DFT (PBEsol) gives TaP (P-6m2) a V/N of 15.5 Å^3/atom.

DFT (PBE) gives ZrPt2NiSi4 (Pm) (-2.4% uniaxial strain along [001]) a V/N of 15.7 Å^3/atom.

DFT-LDA gives Ni2GeSi (Pmm2) (+2.4% uniaxial strain along [100]) a V/N of 11.7 Å^3/atom.

rev-vdW-DF2 gives Sb2Te3 (C2/m) a V/N of 32.4 Å^3/atom. Experiment gives Sb2Te3 (R-3m) a volume of 31.97 Å³/atom (302 K, diffraction).